Calculated properties

When Hf2NbAu [P4/mmm] is calculated with PBEsol, the bulk modulus K is 148 GPa.
We ran MACE-MPA-0 (machine-learned potential) on Nb3Ni2 [I4/mmm] and found that its bulk modulus K is 173 GPa.
When Al2CTe [I-42d] is calculated with r2SCAN, the bulk modulus K is 96 GPa.
We ran PET-OMat-S (machine-learned potential) on VMo5Ni2 [P-4m2] and found that its bulk modulus K is 227 GPa.
We ran rigid-ion Morse (force field) on Ba4SiGe3O12 [P1] and found that its bulk modulus K is 35 GPa.
When SrZrAu2 [P4/mmm] is calculated with HSE06, the bulk modulus K is 77 GPa.
When MnTe2 (Pa-3) is measured, the bulk modulus is 34.6 GPa (high-pressure neutron powder diffraction). When MnTe2 [P-3m1] is calculated with LDA, the bulk modulus K is 44 GPa.
We ran PBEsol on ScHfAu4 [P4/mmm] and found that its bulk modulus K is 159 GPa.
When Sn7Ge4Si [P3m1] is calculated with GFN1-xTB (tight binding), the bulk modulus K is 54 GPa.
When Co2GaAl [P4/mmm] is calculated with PBEsol, the bulk modulus K is 198 GPa.
We ran r2SCAN on CdInSbSe [R3m] and found that its bulk modulus K is 46 GPa.
We ran PET-OMat-S (machine-learned potential) on Ta2WTi2 [I4mm] and found that its bulk modulus K is 153 GPa.
When ScGa5N6 [Cm] is calculated with PBEsol, the bulk modulus K is 178 GPa.
We ran PBEsol on LiO2Cl [Cmcm] and found that its bulk modulus K is 25 GPa.
When Ca3Zr2TiN6 [C2/m] is calculated with MACE-MPA-0 (machine-learned potential), the bulk modulus K is 159 GPa.
We ran HSE06 on La2AgSi [Pmmm] and found that its bulk modulus K is 56 GPa.
We ran r2SCAN on Y2ZnPt3 [R-3m] and found that its bulk modulus K is 150 GPa.
When Ti2GaC [R-3m] is calculated with PET-MAD-S 1.6 (machine-learned potential), the bulk modulus K is 139 GPa.
We ran PBEsol on RbKAuP [P21/m] and found that its bulk modulus K is 23 GPa.
We ran PET-OMAD-S (machine-learned potential) on CsKS [R-3m] and found that its bulk modulus K is 17 GPa.
When In8P7As [R3m] is calculated with PET-OMAD-S (machine-learned potential), the bulk modulus K is 63 GPa.
When Rb2TlKH4 [Cmmm] is calculated with BEEF-vdW, the bulk modulus K is 13 GPa.
When MgPdCuGa [F-43m] is calculated with PBEsol, the bulk modulus K is 121 GPa.
We ran GFN1-xTB (tight binding) on In2AlP2As [P3m1] and found that its bulk modulus K is 64 GPa.